{"formula": "Ba3Er2P4S16", "sg": "#60", "xc": "MS2", "volume [Å³/atom]": 25.1, "experimental value": "volume = 24.56 Å³/atom (293 K, diffraction)"}
{"formula": "Rb2AgVS4", "sg": "#70", "xc": "LAK", "formation energy [eV/atom]": -1.16}
{"formula": "spinel CdCr2Se4", "xc": "MS2", "spin moment of Cr [μB]": 2.79}
{"formula": "bismutocolumbite (BiNbO4)", "xc": "r2SCANh", "electronic permittivity": 5.21}
{"formula": "LiAl(PO4)(OH)", "sg": "P-1", "xc": "HSE06+D3", "volume [Å³/atom]": 8.7, "experimental value": "volume = 8.90 Å³/atom (diffraction)"}
{"formula": "CaB6", "sg": "#221", "xc": "r2SCAN+rVV10", "cohesive energy [eV per atom]": 6.19}
{"formula": "tellurobismuthite (Bi2Te3)", "xc": "B3LYP", "remark": "it relaxed far from the starting structure", "lattice constant a [Å]": 4.496, "lattice constant c [Å]": 44.020, "experimental value": "a = 4.38, c = 30.36 Å (trigonal, layered)"}
{"formula": "TlInP2Se6", "sg": "#2", "xc": "optB88-vdW", "formation energy [eV/atom]": -0.26}
{"formula": "CaWO4", "sg": "I41/a", "xc": "DFT-PBEsol", "formation energy [eV/atom]": -2.70, "experimental value": "formation enthalpy = -1645.2 kJ/mol, or -2.8418 eV/atom (single crystal, 298 K)"}
{"formula": "1T-CrTe2", "xc": "PBE0", "formation energy [eV/atom]": -0.34}
{"formula": "alpha-KHF2", "xc": "HSEsol", "theoretical least direct gap [eV]": 9.35}
{"formula": "Cs3Bi2Br9", "sg": "P-3m1", "xc": "revTPSS", "theoretical least direct gap [eV]": 2.76, "experimental value": "optical gap = 2.6 eV (trigonal layered perovskite derivative, powder, UV-vis diffuse reflectance)"}